DFT results

| crystal | symmetry | case | method | remark | result | expt. |
|---|---|---|---|---|---|---|
| Cd4BeSe3Te2 | Imm2 | - | GGA-PBEsol | - | calculated energy gap 0.53 eV | - |
| CaB2C2 | Pnnm | - | OFR2 | - | average volume per atom 11.0 A^3/atom | - |
| L12 Cu3Fe | - | - | GGA-PBEsol | not the ground state | bulk elastic modulus 164 GPa | - |
| gallium nitride (GaN) | R3m | - | r²SCAN | - | a-axis lattice constant 3.181 Å; unit-cell parameter c 38.92 Å; theoretical density 6.113 g/cm³; ⟨dNN⟩ 1.947 Å; shortest center-to-vertex distance in the Ga coordination polyhedron 1.946 Å; maximum distance from Ga to its first-shell neighbors 1.951 Å | GaN (zincblende, wurtzite): density 6.1 g/cm³ (300 K) |
| Pb2CdSSe2 | Imm2 | - | HSE06 | - | ΔHf -0.58 eV per atom | - |
| Al2GaInSb4 | P-4m2 | - | r²SCAN0 | - | calculated lowest direct bandgap 1.925 eV | - |
| Sn2ClF5 | I4mm | in the unit cell of Pb2ClF5 | r²SCAN | without LO-TO splitting | highest optical phonon frequency at Γ 531 cm^-1 | - |
| MgCuPd2 | P4/mmm | - | GGA-PBEsol | without LO-TO splitting | highest optical phonon frequency at Γ 298 cm^-1 | - |
| ScLaAl2Si2 | P-3m1 | - | GGA-PBEsol | - | average volume per atom 19.7 A^3/atom | - |
| Ca6SSe3Te2 | C2/m | - | r²SCAN | - | calculated lowest direct bandgap 2.230 eV | - |
| wurtzite indium phosphide | - | uniaxially strained by +0.75% along [1-100] | GGA-PBEsol | without LO-TO splitting | highest optical phonon frequency at Γ 325 cm^-1 | unstrained InP (zinc blende (B3), F-43m): highest zone-centre phonon 306.9 cm⁻¹ (confocal micro-Raman) |
| wurtzite-stannite CdCu2SiSe4 | - | strained +6.75% in shear between [100] and [001] | HSE06 | - | ⟨dNN⟩ 2.369 Å; shortest center-to-vertex distance in the Cu coordination polyhedron 2.418 Å; maximum distance from Cu to its first-shell neighbors 2.478 Å | - |
| YGaBAs3 | C2221 | - | HSE06 | - | theoretical density 4.932 g/cm³; ⟨dNN⟩ 2.379 Å; a-axis lattice constant 5.521 Å; b-axis lattice constant 18.87 Å; unit-cell parameter c 5.095 Å; average bond length from B to its 4 closest atoms 2.190 Å | - |
| Pt3Pd3Hf2 | Fmmm | - | PET-OMAD-S (machine-learned potential) | - | average volume per atom 15.6 A^3/atom | - |
| Zn5Sr | P6/mmm | - | optB88-vdW | - | ΔHf -0.24 eV per atom | - |
| LiPd5 | Cmmm | - | r²SCAN | - | ΔHf -0.17 eV per atom | - |
| Al3Ta2Si | Fmmm | - | HSE06 | - | minimum optical phonon frequency ω_min at the Γ point (imaginary modes negative) 77.24 cm^-1 | - |
| AlIn5P4As2 | P3m1 | - | PET-MAD-S 1.6 (machine-learned potential) | - | modulus of rigidity (Hill average) 30.72 GPa; Hill Young's modulus EH 79.56 GPa; C11 108.4 GPa; C12 48.71 GPa; C13 34.30 GPa; C33 131.5 GPa | - |
| Pb2ScLiO6 | R3 | uniaxially strained by +1.6% along [11-20] | r²SCAN | - | energy difference ΔE with respect to the unstrained lattice 1.497 meV/atom; uniaxial stress (tension positive) 2.405 GPa | - |
| In2Ga2NAs3 | Cm | - | WC | doubtful: it includes the strain energy of another functional's geometry | ΔHf -0.13 eV per atom | - |
| Al3Co4Ge | P4/mmm | (001)-plane biaxial strain: -3% | PBEsol+SOC | - | density of electronic states g(E) within roughly 0.2 eV on either side of the Fermi level 0.557 states/eV per atom; maximum site-projected spin moment 0.326 Bohr magnetons; maximum absolute local orbital moment 0.009 Bohr magnetons | - |
| Cd3Be2STe4 | Imm2 | 2 GPa | r²SCAN+SOC | - | calculated lowest direct bandgap 1.453 eV | - |
| PtCuRu2O8 | Immm | (100)-plane biaxial strain: -1.5% | LDA | - | density of electronic states g(E) within roughly 0.4 eV on either side of the Fermi level 0.623 states/eV per atom | - |
| ZrHfSe2Te2 | C2/m | under biaxial strain of -2.4% in the (100) plane, other dimensions fixed | r²SCAN+D3(BJ) | - | ⟨dNN⟩ 2.724 Å; shortest center-to-vertex distance in the Hf coordination polyhedron 2.651 Å; maximum distance from Hf to its first-shell neighbors 2.853 Å | - |